* scandium aluminum nitride (ScAlN2) (Cm), +3% uniaxial strain along [001]: PET-OMat-S (machine-learned potential) cell volume per atom 12.5 Å^3/atom
* hafnium titanium oxide (HfTiO4) (P2_12_12), +4.5% shear strain between [100] and [010]: DFT (PBEsol) computed lowest direct band-gap energy E_dir 2.716 eV
* gallium aluminum phosphide (Ga2AlP3) (Cm): HSE06@PBE computed lowest direct band-gap energy E_dir 2.507 eV
* Te2MoO9 (Cmmm): SevenNet-l3i5 (machine-learned potential) (remark: without LO-TO splitting) highest optical phonon frequency at Γ 874 cm-1
* lithium lanthanum titanium oxide (LiLaTi2O6) (P4/mmm): DFT (PBE) heat of formation -3.03 eV per atom
* marcasite FeS2 (Pnnm): DFT (r2SCAN) (remark: doubtful) electron effective mass m* 1.59 mₑ
* TaW intermetallic (Cmmm), -3.6% biaxial strain in the (100) plane, other dimensions held: DFT (PBEsol) mean nearest-neighbor separation 2.700 Å, d_min(Ta–first shell) 2.700 Å, d_max from Ta to its first coordination shell 2.725 Å
* TaAsO (P2_1/c): MACE-MPA-0 (machine-learned potential) lowest Γ-point phonon frequency excluding acoustic modes (imaginary reported as negative) 15.14 cm-1
* MoW3 (Ama2): MACE-MPA-0 (machine-learned potential) heat of formation 0.14 eV per atom
* hafnium zirconium selenide (Hf4ZrSe10) (P-3m1), -2.4% biaxial strain in the (0001) plane: rev-vdW-DF2 E_strain 13.22 meV atom⁻¹, half-trace of the in-plane stress tensor (compression negative) -3.481 GPa
* Ga2TeSe (P6_3mc), -1.5% biaxial strain in the (0001) plane: r2SCAN+rVV10 cell volume per atom 26.9 Å^3/atom
* GaAl3As4 (Cm): DFT (PBE) electron effective mass m* 0.13 mₑ
* Mo2IrCo intermetallic (P3m1), -0.5% biaxial strain in the (0001) plane: DFT (PBEsol) lattice strain perpendicular to the (0001) planes 0.341 %
* potassium phosphide (K3P) (P6_3/mmc): PBE0 computed lowest direct band-gap energy E_dir 1.597 eV
* hafnium sulfide (Hf2S) (P6_3/mmc): DFT (PBEsol) DOS within ~0.2 eV of EF 0.393 states/eV per atom
* Ti3CN2 (C2/m), C2/m order: DFT (LDA) (remark: doubtful: it includes the strain energy of another functional's geometry) heat of formation -1.75 eV per atom
* copper oxide (Cu2O) (Pn-3m), +3% uniaxial strain along [111]: PBE+U computed bandgap 0.76 eV; vs experiment: unstrained Cu2O (Pn-3m): band gap = 2.2 eV (0 K)
* gallium bismuth bromide (Ga2BiBr) (R3m): rev-vdW-DF2 hole eff. mass (directional harmonic avg.) 0.143 mₑ
* Si7C4Ge3 (R3m), -2.25% biaxial strain in the (0001) plane, other dimensions held: GFN1-xTB (tight binding) computed bandgap 0.00 eV
* indium aluminum nitride (In3Al5N8) (P3m1), +4.5% uniaxial strain along [0001], other dimensions held: PBE0@PBE computed lowest direct band-gap energy E_dir 1.798 eV
* TiWAl6 intermetallic (P4/mmm), -0.8% biaxial strain in the (001) plane: DFT (PBE) cell volume per atom 15.2 Å^3/atom
* cesium gold selenide (CsAu3Se2) (P-3m1), -0.75% biaxial strain in the (10-10) plane: DFT (r2SCAN) E_strain 0.155 meV atom⁻¹, half-trace of the in-plane stress tensor (compression negative) -0.105 GPa
* fluorite-type Al2Cu, at 5 GPa: PBE+D3 cell volume per atom 14.9 Å^3/atom; vs experiment: Al2Cu (I4/mcm) at ambient pressure: volume = 14.96 Å³/atom (diffraction)
* V3Pb intermetallic (P6_3/mmc): DFT (PBEsol) lowest Γ-point phonon frequency excluding acoustic modes (imaginary reported as negative) -184.3 cm-1
* barium strontium titanium oxide (Ba2SrTi3O9) (Amm2): DFT (r2SCAN) heat of formation -3.47 eV per atom
* Sr2SmIn intermetallic (Fm-3m): PET-OMat-S (machine-learned potential) lowest Γ-point phonon frequency excluding acoustic modes (imaginary reported as negative) 45.22 cm-1
* palladium copper germanide (Pd3Cu3Ge2) (R-3m), at 4 GPa: DFT (PBE) cell volume per atom 13.8 Å^3/atom
* titanium niobium oxide (TiNbO4) (Pca2_1), -2.4% biaxial strain in the (100) plane: MACE-MPA-0 (machine-learned potential) cell volume per atom 11.7 Å^3/atom
* HfZrSi2O8 (Pm), on the lattice of HfZrTi2O8: hybrid DFT (HSE06) computed bandgap 5.76 eV
* HfSnSeS3, 2D slab, +2% uniaxial strain along a shortest lattice vector, other dimensions held: DFT (PBEsol) mean nearest-neighbor separation 2.573 Å, thickness between the outermost atoms 3.255 Å, d_min(Se–first shell) 2.670 Å, d_max from Se to its first coordination shell 2.712 Å
* tantalum hafnium carbide (TaHfC) (P3m1): MACE-MPA-0 (machine-learned potential) isotropic shear modulus μ (Hill approximation) 75.30 GPa, Young's modulus E in the Hill approximation 198.2 GPa, second-order elastic constant C11 359.4 GPa, second-order elastic constant C12 121.5 GPa, second-order elastic constant C13 87.99 GPa, second-order elastic constant C33 311.7 GPa
* rutile SnO2, -1.2% biaxial strain in the (110) plane: DFT (PBE) (remark: without LO-TO splitting) highest optical phonon frequency at Γ 704 cm-1; vs experiment: unstrained SnO2 (rutile, P42/mnm): highest zone-centre phonon = 782 cm⁻¹ (single crystal, B2g, Raman active)